revPBE gives platinum silicide (No. 221) (remark: doubtful: it includes the strain energy of another functional's geometry) a relative total energy (Pnma phase taken as zero) of 451.4 meV per atom.

PBE+U gives EuNd2Zn11 (No. 71) a ΔH_f of -0.31 eV per atom.

SevenNet-l3i5 (machine-learned potential) predicts that ScGa2AlN4 (No. 111) has a modulus of rigidity (Hill average) of 70.11 GPa, a VRH-averaged elastic modulus E of 183.0 GPa, an elastic stiffness coefficient c11 of 214.5 GPa, an elastic stiffness coefficient c12 of 128.6 GPa, an elastic stiffness coefficient c13 of 128.3 GPa and an elastic stiffness coefficient c33 of 210.5 GPa.

PET-MAD-S 1.6 (machine-learned potential) gives NaLaMoO5 (No. 129) (remark: without LO-TO splitting) a highest phonon wavenumber at q = 0 (without LO–TO splitting) of 872 cm^-1.

r2SCAN+D3(BJ) gives Hf2TiS6 (No. 164) a ΔH_f of -1.77 eV per atom.

PBEsol gives ZrTi5N6 (No. 12) (+2.4% uniaxial strain along [010]) an average DOS within approximately ±0.4 eV of the Fermi level of 0.402 states/eV per atom, an energy difference ΔE with respect to the unstrained lattice of 7.260 meV per atom and a uniaxial stress (tension positive) of 9.755 GPa.

Stillinger-Weber (force field) predicts that ordered CdS0.5Se0.5 (No. 156) (+0.5% uniaxial strain along [11-20]) has a V/N of 26.3 Å^3/atom.

PBE0 gives HgZnSiSe2S2 (P-4) (+3% biaxial strain in the (110) plane, other dimensions held) a computed band gap of 2.56 eV.

r2SCAN+D3(BJ) predicts that magnesium arsenide (No. 224) has a V/N of 23.0 Å^3/atom. As measured, Mg3As2 (Pn-3m) has a volume of 22.70 Å³/atom (diffraction).

r2SCAN gives Co2Pt5NiSi8 (No. 8) (+2% uniaxial strain along [100]) a V/N of 13.8 Å^3/atom.

PBE predicts that In2Ga2As3Sb (No. 38) has a ΔH_f of -0.21 eV per atom.

PBE predicts that SrAgSeF (No. 129) has a V/N of 20.7 Å^3/atom.

PBE+D3(BJ) gives Sn5CdO6 (No. 25) a V/N of 17.1 Å^3/atom.

PBEsol gives CdFeO2 (P4/mmm) (on the lattice of MgCdO2) an average DOS within approximately ±0.2 eV of the Fermi level of 0.867 states/eV per atom, a Fermi-surface average of v_F of 1.451 10⁵ m/s, a DOS spin polarization near E_F of -98.24 %, a modulus of rigidity (Hill average) of 40.10 GPa, a VRH-averaged elastic modulus E of 111.2 GPa and an elastic stiffness coefficient c11 of 207.7 GPa.

rev-vdW-DF2 predicts that PtSnWSe6 (No. 156) (at 0.5 GPa) has a lattice parameter a of 3.670 angstrom, a c-axis length of 17.39 angstrom, a density ρ of 7.953 g/cm^3, a mean distance to the closest neighbouring atom of 2.604 angstrom, a minimum first-shell coordination distance d_min of Sn of 2.693 angstrom and a maximum first-shell bond length around tin of 2.696 angstrom.

HSE06@PBE predicts that ordered Hg0.5Zn0.5S (No. 186) (+0.8% uniaxial strain along [11-20]) has a computed smallest direct gap of 1.351 eV.

PBEsol predicts that CaF2 (Fm-3m) has a m_e* of 0.55 m_e.

AM05 gives Ta3CrC2 (No. 194) a V/N of 12.4 Å^3/atom.

PBE gives Pb6MgZnSe8 (No. 10) an average distance from the Mg site to its 6 nearest neighbors of 2.842 angstrom.

r2SCAN predicts that tantala (No. 65) (-0.8% uniaxial strain along [100]) has a maximum first-shell bond length around oxygen of 2.217 angstrom and a ⟨ε_⊥⟩ of 0.230 %.

PBE+D3 gives Bi4Se3Te3 (Pm) (+0.5% biaxial strain in the (001) plane) (remark: doubtful: the k-points may have missed a band edge, or a crossing of bands) a m_e* of 0.12 m_e.

PW91 predicts that AuMnSb (No. 129) has an average DOS within approximately ±0.2 eV of the Fermi level of 0.524 states/eV per atom, a DOS spin polarization near E_F of -11.97 % and a largest local magnetic moment (spin contribution) of 3.538 μ_B. Measurements on AuMnSb (F-43m) find an ordered moment of 4.2 μB (for Mn).

PBE0@PBE predicts that InGa7Se7S (P3m1) has a computed smallest direct gap of 2.110 eV.

HSE06@PBE gives Ga2LuAlO6 (No. 146) a computed smallest direct gap of 5.143 eV.

PBE+D3(BJ) gives In2NP (No. 187) a Fermi-surface average of v_F of 2.263 10⁵ m/s.

r2SCAN predicts that Zn6SSe2Te3 (No. 156) has a V/N of 25.0 Å^3/atom.

PET-OMat-S (machine-learned potential) predicts that TiAgAl2 (No. 225) has a ΔH_f of -0.09 eV per atom.

PBE+D3(BJ) predicts that InGaSe2 (R3m) (+1.2% uniaxial strain along [11-20]) has a V/N of 26.8 Å^3/atom.

HSE06@PBE predicts that thortveitite-type indium disilicate (+2% biaxial strain in the (001) plane) has a computed smallest direct gap of 4.519 eV.

PBEsol predicts that ordered Si0.25Ge0.75 (No. 115) (-3% biaxial strain in the (001) plane) has an energy difference ΔE with respect to the unstrained lattice of 18.41 meV per atom and an average in-plane stress (σ_xx + σ_yy)/2 (tensile > 0) of -4.662 GPa.

PET-OMat-S (machine-learned potential) gives HfTi3CN3 (No. 38) a ΔH_f of -1.58 eV per atom.

PET-OMat-S (machine-learned potential) gives Sn6Ge5Si (No. 8) (remark: without LO-TO splitting) a highest phonon wavenumber at q = 0 (without LO–TO splitting) of 340 cm^-1.